First-principles data

Within PBEsol, Ba$_{3}$PbNb$_{2}$O$_{9}$ (P6$_{3}$/mmc) (+1% biaxial strain in the (0001) plane) is found to have a calculated smallest direct gap of 2.845 eV.
TiTaWN$_{3}$ (Pm) was studied in optB88-vdW, where its volume equals 10.3 Å³ per atom.
Within SevenNet-0 (machine-learned potential), InBP$_{2}$ (P$\bar{4}$m2) (+2% biaxial strain in the (001) plane) is found to have a volume of 17.9 Å³ per atom.
Within PBE, tetragonal diiron arsenide (-0.75% biaxial strain in the (001) plane) is found to have a density of states within about 0.2 eV of the Fermi level of 0.958 states/eV per atom, a spin polarisation near the Fermi level of -72.30 %, a largest spin moment on one atom of 2.432 μB, an energy relative to the unstrained cell of 1.031 meV/atom and a mean in-plane stress, positive in tension of -1.088 GPa. When Fe2As (P4/nmm) is measured, the ordered moment is 2.05 μB (for Fe, on the Fe site with the larger moment).
CeTi (R$\bar{3}$m) was studied in PBEsol (remark: doubtful), where its lattice constant c equals 15.55 Å.
Within r2SCAN, K$_{6}$Si$_{2}$O$_{7}$ (P2$_{1}$/c) (+1.5% biaxial strain in the (100) plane) is found to have a lattice constant a of 6.424 Å, a lattice constant b of 9.002 Å, a lattice constant c of 11.04 Å, a density of 2.578 g/cm³, a mean distance to the nearest neighbour of 2.059 Å and a shortest distance from O to its first shell of neighbours of 1.630 Å.
wurtzite gallium mononitride (P6$_{3}$mc) was studied in PBE, where its elastic Debye temperature equals 602.8 K. In the lab, it shows a Debye temperature of 600 K (298 K).
A free-standing 2D crystal of PdNb$_{2}$Te$_{6}$ was studied in PBEsol, where its density of states within about 0.2 eV of the Fermi level equals 0.305 states/eV per atom.
InBNAs (R3m) was studied in PET-MAD-S 1.6 (machine-learned potential), where its energy of formation equals -0.19 eV per atom.
AgHg$_{2}$GaS$_{4}$ (Pmn2$_{1}$) was studied in SCAN, where its mean electron mass equals 0.08 electron masses.
WSiC$_{2}$ (P3m1) (-3.6% biaxial strain in the (0001) plane) was studied in PBEsol, where its lattice constant a equals 2.977 Å, its lattice constant c equals 5.693 Å, its density equals 8.970 g/cm³, its mean distance to the nearest neighbour equals 1.900 Å, its shortest distance from Si to its first shell of neighbours equals 1.828 Å and its longest distance from Si to its first shell of neighbours equals 1.924 Å.
ordered GaTe$_{0.5}$Se$_{0.25}$S$_{0.25}$ (P3m1) was studied in LDA (remark: doubtful: the gap is so narrow that the bands may be inverted), where its mean electron mass equals 0.12 electron masses.
α-cobalt metal (P6$_{3}$/mmc) (+2.4% biaxial strain in the (0001) plane) was studied in PBEsol, where its density of states within about 0.2 eV of the Fermi level equals 0.859 states/eV per atom, its spin polarisation near the Fermi level equals -62.39 %, its largest spin moment on one atom equals 1.608 μB and its mean in-plane stress, positive in tension equals 10.96 GPa. In the lab, unstrained Co (P63/mmc) shows an ordered moment of 1.72 μB (for Co, 0 K, neutron diffraction).
Within PBEsol, Ti$_{2}$TaNb$_{2}$N$_{5}$ (C2/m) (+2% biaxial strain in the (010) plane) is found to have a density of states within about 0.2 eV of the Fermi level of 0.420 states/eV per atom, an energy relative to the unstrained cell of 13.83 meV/atom and a mean in-plane stress, positive in tension of 10.83 GPa.
ordered Hf$_{0.5}$Zr$_{0.5}$O$_{2}$ (P$\bar{4}$m2) was studied in PW91, where its calculated band gap equals 4.18 eV.
Within mBJ, HfTeO$_{4}$ (Cmmm) (remark: doubtful) is found to have a mean electron mass of 0.54 electron masses.